Q: What does SevenNet-0 (machine-learned potential) give for InGa2N3 in R3 (+1.2% biaxial strain in the (0001) plane)?
A: The V/N is 13.3 Å³ per atom.

Experiment gives ZnSiO3 (clinopyroxene P21/c) a bulk modulus of 68 GPa (high-pressure phase).
Task: estimate the DFT-PBEsol result for zinc metasilicate in R32.
Answer: bulk elastic modulus 231 GPa

Q: What does DFT-PBEsol give for PdCoSi in Amm2?
A: The magnetization M is 0.19 μB per atom.

Q: What does DFT (LDA) give for GeGa2Te4 in R3m (-0.8% biaxial strain in the (0001) plane) (remark: doubtful)?
A: The DOS near E_F (about ±0.2 eV) is 0.228 states/eV per atom.

Task: estimate the GLLB-SC result for TaSbO5 in I4mm (at a pressure of 9 GPa).
Answer: theoretical E_g 4.63 eV

Q: What does rev-vdW-DF2 give for WMo3Te8 in Pmm2 (+1% uniaxial strain parallel to [100])?
A: The E_strained − E_unstrained is 0.862 meV/atom and the longitudinal stress in uniaxial tension (+) or compression (−) is 1.132 GPa.

Experimentally, GaAs (cubic, F-43m) has a density of 5307 kg/m³ (single crystal).
Q: What does DFT-PBEsol give for SC16 GaAs in Pa-3?
A: The a-axis lattice constant is 6.929 Å, the calculated density is 5.775 g/cc, the mean nearest-neighbour distance is 2.426 Å, the minimum distance from As to its nearest neighbors is 2.426 Å and the d_max from As to its first coordination shell is 2.498 Å.

When unstrained Si3N4 (P31c) is measured, the optical gap is 5.6 eV (powder, diffuse reflectance edge).
Q: What does PBE0@PBE give for alpha-Si3N4 in P31c (+1.6% uniaxial strain along [0001], other dimensions held)?
A: The theoretical minimum vertical band gap is 7.043 eV.